First-principles data

HSEsol run on MgHg15Be16Te32 in I-4 finished: theoretical band gap = 1.96 eV
DFT-r2SCAN run on pyrochlore Ir2Pb2O7 finished: theoretical band gap = 0.22 eV
r2SCAN+rVV10 run on tetragonal NbScSb in I4/mmm finished: theoretical band gap = 0.00 eV
DFT-HSE06 run on orthorhombic Cu3Er2RbSe5 in Cmcm (remark: 4f levels left out) finished: theoretical band gap = 1.98 eV
DFT-r2SCAN run on trigonal Zr2O in P-3m1 finished: theoretical band gap = 0.00 eV
GW (G₀W₀@r2SCAN) run on TlAcO3 in P21/m finished: theoretical band gap = 2.73 eV
DFT-r2SCAN run on trigonal FeReSi in P3m1 finished: theoretical band gap = 0.00 eV
DFT-r2SCAN run on BaLa2ZnO5 in I4/mcm finished: theoretical band gap = 3.59 eV; vs lab value: optical gap = 4.7 eV (roughly, from a Tauc plot for an indirect gap, at an unstated temperature, by diffuse reflectance, on a powder)
r2SCAN+rVV10 run on CaAgSeF in P4/nmm finished: theoretical band gap = 1.58 eV
DFT-HSE06 run on orthorhombic BeCd3O4 in Pmn2_1 finished: theoretical band gap = 1.85 eV
G0W0 with spin-orbit coupling run on orthorhombic CdBa2Se3 in Pnma finished: theoretical band gap = 2.99 eV
G0W0 with spin-orbit coupling run on MgHg2Te3 in Cc finished: theoretical band gap = 0.96 eV